L12 Pt$_{3}$Cd by PET-OMAD-S (machine-learned potential) → formation energy -0.17 eV per atom
CaIrO$_{3}$ (Cmcm), -0.8% (001) biaxial strain by SevenNet-l3i5 (machine-learned potential) → energy relative to the unstrained cell 1.420 meV/atom, mean in-plane stress, positive in tension -2.433 GPa
PTaO$_{4}$ (Cmcm) by SevenNet-0 (machine-learned potential) → volume 11.3 Å³ per atom
inverse perovskite Sm$_{3}$InN, +1.5% [001] uniaxial strain, lateral dimensions fixed by PBE → density of states within about 0.2 eV of the Fermi level 4.021 states/eV per atom, spin polarisation near the Fermi level 75.38 %, largest spin moment on one atom 5.421 μB, energy relative to the unstrained cell 1.455 meV/atom, uniaxial stress, positive in tension 1.315 GPa
Ta$_{2}$V$_{2}$CN$_{3}$ (P-6m2) by PET-OMAD-S (machine-learned potential) → bulk modulus 314 GPa
Sr$_{11}$Gd$_{3}$In$_{3}$As$_{12}$ (R3) by PBE+U → formation energy -1.03 eV per atom
Hg2CuTi-type Mn$_{2}$CoGe, +0.5% uniaxial strain parallel to [001] by PBEsol (remark: doubtful) → net magnetic moment 0.75 μB per atom [experiment: unstrained Mn2CoGe (F-43m): saturation moment per atom 0.7475 μB (polycrystal, 5 K, SQUID)]
Al4SbAs2P (P-42m) by GFN1-xTB (tight binding) (remark: without LO-TO splitting) → highest zone-center phonon frequency 392 cm⁻¹